According to HSE06, BaZnO2 (space group P3121, trigonal) has a computed least direct gap of 3.96 eV and a computed band gap with spin-orbit coupling of 3.94 eV.

At the r2SCAN level, Ba2O(SeO4) (space group C2/m, monoclinic) shows an electronic permittivity by r2SCAN of 3.05.

According to r2SCAN, inverse Heusler Mn2CoSi (space group F-43m) has a shear modulus of 116 GPa and a Young's modulus of 283 GPa.

At the r2SCAN level, Ti2NbAl5 (space group I4/mmm, tetragonal) shows an energy of formation of -0.43 eV per atom.

At the r2SCAN level, the (110) surface plane of L12 Ni3Pt shows a surface energy of 2.26 J/m².

At the derived from the RPA on the spins' coupling (on r2SCAN+U's orbitals) level, KFe4Si3O12 (space group P1, triclinic) shows a lead of the best antiparallel order over parallel spins by the RPA of 65 meV per magnetic atom.

At the derived from the RPA on the volume (on r2SCAN's orbitals) level, ThPt (space group Cmcm, orthorhombic) shows a mass of Th per volume by the RPA of 7.87 g/cm³.

At the PBEsol+DMFT at 600 K, paramagnetic level, Hf2MoO6 (space group P-1, triclinic) shows a largest instantaneous local moment along one axis by DMFT of 2.19 μB, a paramagnet's largest lasting local moment along one axis by DMFT of 1.83 μB and a gap of the paramagnet by DMFT of 0.57 eV.

According to r2SCAN+rVV10, ScAlCO (space group R-3m, rhombohedral) has a net moment of 0.00 μB per atom.

At the r2SCAN level, C16 Zr2Ni shows a shear modulus of 18 GPa and a Young's modulus of 51 GPa. As measured, Zr2Ni (I4/mcm) has a Young's modulus of 76.82 GPa (polycrystal, film, nanoindentation).

At the r2SCAN level, Fe2CoGa (space group F-43m, cubic) shows a bulk modulus of 173 GPa.

According to r2SCAN+U, LaMoO4 (space group C2/c, monoclinic) has a volume of 13.8 Å³ per atom.

According to HSE06, hexagonal BaTcO3 has a computed band gap of 2.90 eV.

At the r2SCAN level, MnFe3Al4 (space group P4/mmm, tetragonal) (no spin) shows a density of 5.90 g/cm³, a cohesive energy of 3.96 eV/atom and a states at Fermi level of 1.428 per eV per atom.

At the r2SCAN level, the (10-10) surface plane of wurtzite GaAs (space group P63mc, hexagonal) shows a surface energy of 0.61 J/m². Experimentally, GaAs (zinc-blende, F-43m) has a surface energy of 0.86 J/m² ((110) face).

According to r2SCAN, the (112) surface plane of EuCoGe3 (space group I4mm, tetragonal) has a surface energy of 1.07 J/m².

At the r2SCAN, harmonic level, LaRhPdGe2 (space group P4/nmm) shows a lowest optical phonon at Γ (negative if imaginary) by r2SCAN of 66 cm⁻¹, a highest phonon at Γ without the LO shift by r2SCAN of 234 cm⁻¹, a lowest phonon among the waves that double the cell (negative if imaginary) by r2SCAN of 41 cm⁻¹, a most imaginary phonon (negative, or 0 if there is none) by r2SCAN of 0 cm⁻¹, a top of the phonon spectrum by r2SCAN of 236 cm⁻¹ and a mean phonon frequency by r2SCAN of 143 cm⁻¹.

At the r2SCAN level, the (021) surface plane of Ca2Pd4Ge3 (space group Cmce, orthorhombic) shows a surface energy of 0.96 J/m².

According to r2SCAN+rVV10, Ba4BiSbO (space group I4mm, tetragonal) has an energy of formation of -1.77 eV per atom.

According to r2SCAN, the (301) surface of NiPt8 (space group I4/mmm) has a surface energy of 1.71 J/m².

At the r2SCAN+rVV10 level, Sb2OSe2 (space group C2/m, monoclinic) shows a density of 5.77 g/cm³, an energy above competing phases of 6 meV/atom and a cohesive energy of 3.42 eV/atom.

According to r2SCAN, Mg2NbN3 (space group C2/c, monoclinic) has an energy of formation of -1.25 eV per atom.

According to r2SCAN+U, BaCaFe4O7 (space group Cc, monoclinic) has a bulk modulus of 103 GPa.

According to r2SCAN+rVV10, OsBr2F2 (space group Cmmm) has a volume of 19.6 Å³ per atom.